{"formula": "FrHgLiS2", "sg": "I-4m2", "case": "[110]–[001] shear strain: +2.25%", "xc": "DFT-r2SCAN", "remark": "without LO-TO splitting", "highest Γ-point phonon frequency [cm-1]": 298}
{"formula": "PtS2Se2Sn", "sg": "C2/m", "xc": "rVV10", "remark": "without LO-TO splitting", "highest Γ-point phonon frequency [cm-1]": 297}
{"formula": "CaPt2Y", "sg": "P4/mmm", "case": "+0.75% strain applied along the [001] axis", "xc": "DFT (LDA)", "remark": "without LO-TO splitting", "highest Γ-point phonon frequency [cm-1]": 247}
{"formula": "B2S3", "sg": "Cmc21", "case": "[100] axis strained by +1%, remaining dimensions unchanged", "xc": "r2SCAN+D3(BJ)", "remark": "without LO-TO splitting", "highest Γ-point phonon frequency [cm-1]": 719}
{"formula": "Cu4MgSc", "sg": "F-43m", "case": "+1% strain applied along the [111] axis", "xc": "DFT-r2SCAN", "remark": "without LO-TO splitting", "highest Γ-point phonon frequency [cm-1]": 297}
{"formula": "chalcopyrite AgAlTe2", "case": "+0.8% strain applied along the [110] axis", "xc": "DFT-PBEsol", "remark": "without LO-TO splitting", "highest Γ-point phonon frequency [cm-1]": 309}
{"formula": "Be3PbS3Se", "sg": "P3m1", "xc": "DFT-PBEsol", "remark": "without LO-TO splitting", "highest Γ-point phonon frequency [cm-1]": 543}
{"formula": "Nb2Zn", "sg": "P4/nmm", "xc": "DFT-HSE06", "remark": "without LO-TO splitting", "highest Γ-point phonon frequency [cm-1]": 219}
{"formula": "Ru3Ti", "sg": "P63/mmc", "xc": "DFT-PBEsol", "remark": "without LO-TO splitting", "highest Γ-point phonon frequency [cm-1]": 252}
{"formula": "Ir2Ni", "sg": "P-3m1", "case": "+2% strain applied along the [11-20] axis", "xc": "MACE-MPA-0 (machine-learned potential)", "remark": "without LO-TO splitting", "highest Γ-point phonon frequency [cm-1]": 221}
{"formula": "Ba2MnO3", "sg": "Immm", "xc": "DFT-r2SCAN", "remark": "without LO-TO splitting", "highest Γ-point phonon frequency [cm-1]": 479}
{"formula": "Cl2SeZn2", "sg": "P-3m1", "xc": "rVV10", "remark": "without LO-TO splitting", "highest Γ-point phonon frequency [cm-1]": 249}
{"formula": "AlGa4P6Sc", "sg": "P3m1", "xc": "DFT-PBEsol", "remark": "without LO-TO splitting", "highest Γ-point phonon frequency [cm-1]": 445}
{"formula": "Al3CuRu2W2", "sg": "P4mm", "xc": "DFT-PBEsol", "remark": "without LO-TO splitting", "highest Γ-point phonon frequency [cm-1]": 339}
{"formula": "RuSi2", "sg": "P4/mmm", "xc": "DFT-HSE06", "remark": "without LO-TO splitting", "highest Γ-point phonon frequency [cm-1]": 584}
{"formula": "Au5Pb", "sg": "R32", "xc": "DFT-HSE06", "remark": "without LO-TO splitting", "highest Γ-point phonon frequency [cm-1]": 121}
{"formula": "rhombohedral Sb", "case": "[1-100]–[0001] shear strain: +3.38%", "xc": "DFT-HSE06", "remark": "without LO-TO splitting", "highest Γ-point phonon frequency [cm-1]": 166, "observed": "Sb (R-3m): highest zone-centre phonon = 150 cm⁻¹ (at room temperature, by Raman spectroscopy, on crystalline antimony of 99.999% purity)"}
{"formula": "CuFr2I6Mo", "sg": "Fm-3m", "xc": "DFT-HSE06", "remark": "not the ground state; without LO-TO splitting", "highest Γ-point phonon frequency [cm-1]": 170}
{"formula": "PbHgBe2Te4", "sg": "P3m1", "xc": "DFT-r2SCAN", "remark": "without LO-TO splitting", "highest Γ-point phonon frequency [cm-1]": 435}
{"formula": "BIn3NSb3", "sg": "R3m", "xc": "DFT-r2SCAN", "remark": "without LO-TO splitting", "highest Γ-point phonon frequency [cm-1]": 532}
{"formula": "As2BiLa3", "sg": "Immm", "xc": "DFT-HSE06", "remark": "without LO-TO splitting", "highest Γ-point phonon frequency [cm-1]": 157}
{"formula": "Al2In2N2PAs", "sg": "Pmm2", "xc": "DFT (LDA)", "remark": "without LO-TO splitting", "highest Γ-point phonon frequency [cm-1]": 590}
{"formula": "Hg2SSe3Te2", "sg": "Cm", "case": "(001) biaxial strain, ε = +0.75%", "xc": "r2SCAN+D3(BJ)", "remark": "without LO-TO splitting", "highest Γ-point phonon frequency [cm-1]": 306}
{"formula": "Au2InGaTe4", "sg": "I-42m", "xc": "DFT-PBEsol", "remark": "without LO-TO splitting", "highest Γ-point phonon frequency [cm-1]": 199}